Computed values

Within PBE, Li3Sb [Fm-3m] (-1.2% biaxial strain in the (111) plane) is found to have a hole effective mass mh* harmonically averaged over directions of 0.283 m₀, a strain energy per atom of 1.819 meV/atom and a half-trace of the in-plane stress tensor (compression negative) of -1.236 GPa.
Within PBEsol, rhombohedral Pb3Sn2CGe4 [No. 160] is found to have a volume per atom of 27.7 Å^3/atom.
Within r2SCAN, cubic FeCo2Si [No. 225] (remark: without LO-TO splitting) is found to have a highest phonon wavenumber at q = 0 (without LO–TO splitting) of 333 cm^-1.
Within r2SCAN, monoclinic Mg3CdO4 [No. 8] (+3.6% shear strain between [010] and [001]) is found to have a calculated lowest direct bandgap of 2.279 eV.
Within GFN1-xTB (tight binding), 413 MAX phase AlTi4N3 (+0.8% biaxial strain in the (0001) plane) is found to have a volume per atom of 10.3 Å^3/atom. When unstrained AlTi4N3 (P63/mmc) is measured, the volume is 11.33 Å³/atom (diffraction).
Within PBE0@PBE, InGa2N3 [Cm] (-2% biaxial strain in the (100) plane) is found to have a calculated lowest direct bandgap of 2.307 eV.
LuScSi2O7 [C2] (+1.2% biaxial strain in the (100) plane) was studied in PBE, where its hole effective mass mh* harmonically averaged over directions equals 2.902 m₀.
Within PET-OMat-S (machine-learned potential), hexagonal AlBN2 [No. 187] (remark: doubtful: it includes the strain energy of another functional's geometry) is found to have a heat of formation of -0.46 eV atom⁻¹.
monoclinic SnGeSi4N8 [No. 6] (+2.4% biaxial strain in the (001) plane, other dimensions held) was studied in GFN1-xTB (tight binding), where its average electron effective mass equals 1.28 m₀.
tetragonal KCoF3 (potassium trifluorocobaltate(II)) [No. 123] (+1.6% uniaxial strain along [110]) was studied in LDA, where its total magnetic moment per atom equals 0.00 Bohr magnetons per atom.
Within r2SCAN+D3(BJ), trigonal In2AgAu2 [No. 156] (+1.5% biaxial strain in the (0001) plane) (remark: doubtful) is found to have an electronic DOS in a window of about ±0.2 eV centered on the Fermi energy of 0.338 states/eV per atom.
hexagonal NbGaC2 [No. 186] was studied in PET-OMat-S (machine-learned potential) (remark: without LO-TO splitting), where its highest phonon wavenumber at q = 0 (without LO–TO splitting) equals 762 cm^-1.